First-principles data

Q: What does r2SCANh give for zircon-type ScVO4 [I41/amd]?
A: The calculated minimum direct band gap is 3.93 eV, the mass density is 3.80 g/cm3 and the energy relative to competing phases is -55 meV per atom.
As measured, ScVO4 (I41/amd) has an optical gap of 3.49 eV (77 K, lowest band of the luminescence excitation spectrum) and a density of 3600 kg/m³.

Task: estimate the DFT (r2SCAN) result for orthorhombic RbMoSbO6 [Imma].
Answer: calculated minimum direct band gap 2.52 eV

Q: What does DFT (r2SCAN) give for wurtzite MgS [P63mc]?
A: The calculated minimum direct band gap is 4.16 eV.

Q: What does hybrid DFT (HSE06) give for CdSiP2 [I-42d]?
A: The calculated minimum direct band gap is 2.01 eV and the calculated E_gap with SO coupling is 2.00 eV.
Measurements on it find a smallest direct gap of 2.71 eV (300 K, reflectance spectra) and a band gap of 2.2 eV.

Q: What does hybrid DFT (HSE06) give for Mg3Ga4O9 [P-1]?
A: The calculated minimum direct band gap is 4.13 eV, the mass density is 4.17 g/cm3 and the energy relative to competing phases is 125 meV per atom.

Q: What does hybrid DFT (HSE06) give for orthorhombic RaZn2O3 [Immm]?
A: The calculated minimum direct band gap is 3.41 eV, the calculated E_gap with SO coupling is 2.90 eV, the mass density is 8.11 g/cm3 and the energy relative to competing phases is 52 meV per atom.

Q: What does hybrid DFT (HSE06) give for orthorhombic Lu2ZnS4 [Pnma]?
A: The calculated minimum direct band gap is 3.39 eV, the calculated E_gap with SO coupling is 3.34 eV, the mass density is 5.60 g/cm3 and the energy relative to competing phases is 11 meV per atom.
Experimentally, it has a band gap of 3.7 eV (olivine type).

Q: What does hybrid DFT (HSE06) give for monoclinic Lu2Mo4O15 [P2_1/c]?
A: The calculated minimum direct band gap is 5.01 eV, the calculated E_gap with SO coupling is 4.92 eV, the mass density is 4.88 g/cm3 and the energy relative to competing phases is 21 meV per atom.

Q: What does hybrid DFT (HSE06) give for Mg4Te3Se [P-4m2]?
A: The calculated minimum direct band gap is 3.06 eV and the calculated E_gap with SO coupling is 2.78 eV.

Task: estimate the hybrid DFT (HSE06) result for hexagonal NdHBr2 [P6_3/mmc] (remark: 4f levels left out).
Answer: calculated minimum direct band gap 4.63 eV

Q: What does hybrid DFT (HSE06) give for rhombohedral Ba3Mn2O8 [R-3m]?
A: The calculated minimum direct band gap is 3.68 eV and the calculated E_gap with SO coupling is 3.64 eV.

Q: What does hybrid DFT (HSE06) give for Li3BiS3 [R-3]?
A: The calculated minimum direct band gap is 3.18 eV and the calculated E_gap with SO coupling is 2.23 eV.

Task: estimate the hybrid DFT (HSE06) result for monoclinic MgZn2(AsO4)2 [P2_1/c].
Answer: calculated minimum direct band gap 5.05 eV, calculated E_gap with SO coupling 4.93 eV, mass density 4.13 g/cm3 and energy relative to competing phases -5 meV per atom

Task: estimate the r2SCANh result for stannite Cu2ZnGeS4 [I-42m].
Answer: calculated minimum direct band gap 1.53 eV, calculated E_gap with SO coupling 1.51 eV, mass density 4.41 g/cm3 and energy relative to competing phases 5 meV per atom
Experiment gives Cu2ZnGeS4 (I-42m) a band gap of 2.25 eV (stannite, 300 K, direct) and a density of 4.354 g/cm³ (stannite, 300 K, X-ray).

Task: estimate the hybrid DFT (HSE06) result for monoclinic Sn3S4 [C2/m].
Answer: calculated minimum direct band gap 0.74 eV and calculated E_gap with SO coupling 0.74 eV

Task: estimate the hybrid DFT (HSE06) result for KNd(SO4)2 [P-1] (remark: 4f levels left out).
Answer: calculated minimum direct band gap 7.62 eV

Task: estimate the HSEsol result for MgHg4Te5 [I-4m2].
Answer: calculated minimum direct band gap 0.46 eV, calculated E_gap with SO coupling 0.17 eV, mass density 7.21 g/cm3 and energy relative to competing phases 5 meV per atom

Q: What does hybrid DFT (HSE06) give for cubic Al4Bi3As [P-43m]?
A: The calculated minimum direct band gap is 0.63 eV.

Task: estimate the hybrid DFT (HSE06) result for monoclinic Ba3Ca2Si2N6 [C2/c].
Answer: calculated minimum direct band gap 2.77 eV and calculated E_gap with SO coupling 2.63 eV

Q: What does hybrid DFT (HSE06) give for monoclinic RbAgPS3 [P2_1/c]?
A: The calculated minimum direct band gap is 3.46 eV and the calculated E_gap with SO coupling is 3.31 eV.

Task: estimate the r2SCANh result for monoclinic TlTaO4 [P2/c].
Answer: calculated minimum direct band gap 3.81 eV, calculated E_gap with SO coupling 3.57 eV, mass density 9.79 g/cm3 and energy relative to competing phases -33 meV per atom

Q: What does r2SCAN+rVV10 give for monoclinic ZrS3 [P2_1/m]?
A: The calculated minimum direct band gap is 1.54 eV.
In experiments on it, the smallest direct gap is 2.57 eV (ZrSe3 type, single crystal, E perpendicular to b, optical absorption).

Q: What does hybrid DFT (HSE06) give for trigonal BaZnO2 [P3_121]?
A: The calculated minimum direct band gap is 3.96 eV and the calculated E_gap with SO coupling is 3.94 eV.

Q: What does hybrid DFT (HSE06) give for pyrochlore Er2Sn2O7 (remark: 4f levels left out)?
A: The calculated minimum direct band gap is 4.51 eV.

Task: estimate the hybrid DFT (HSE06) result for MgBeTe2 [I-42d].
Answer: calculated minimum direct band gap 2.86 eV, calculated E_gap with SO coupling 2.58 eV, mass density 4.35 g/cm3 and energy relative to competing phases 39 meV per atom

Q: What does hybrid DFT (HSE06) give for SrGa2O4 [P21/m]?
A: The calculated minimum direct band gap is 4.97 eV and the calculated E_gap with SO coupling is 4.97 eV.
Measurements on SrGa2O4 (phase not stated) find an optical gap of 4.7 eV (optical absorption).

Task: estimate the HSE06+D3 result for rhombohedral Cd2TeS [R3m].
Answer: calculated minimum direct band gap 0.92 eV, mass density 5.55 g/cm3 and energy relative to competing phases 52 meV per atom

Task: estimate the HSEsol result for orthorhombic MgHgSe2 [Pmn2_1].
Answer: calculated minimum direct band gap 1.29 eV, calculated E_gap with SO coupling 1.23 eV, mass density 5.87 g/cm3 and energy relative to competing phases 22 meV per atom

Q: What does hybrid DFT (HSE06) give for H-LaBO3 [P21/m]?
A: The calculated minimum direct band gap is 6.55 eV and the calculated E_gap with SO coupling is 6.25 eV.

Q: What does hybrid DFT (HSE06) give for cubic GaMo4S8 [F-43m]?
A: The calculated minimum direct band gap is 0.86 eV.

Task: estimate the DFT (r2SCAN) result for cristobalite-type BAsO4 [I-4].
Answer: calculated minimum direct band gap 5.96 eV

Task: estimate the HSEsol result for Na3AlAs2 [Ibam].
Answer: calculated minimum direct band gap 1.74 eV, calculated E_gap with SO coupling 1.61 eV, mass density 2.85 g/cm3 and energy relative to competing phases -40 meV per atom
As measured, it has a density of 2.8 g/cm³ (orthorhombic, calculated from lattice parameters, X-ray).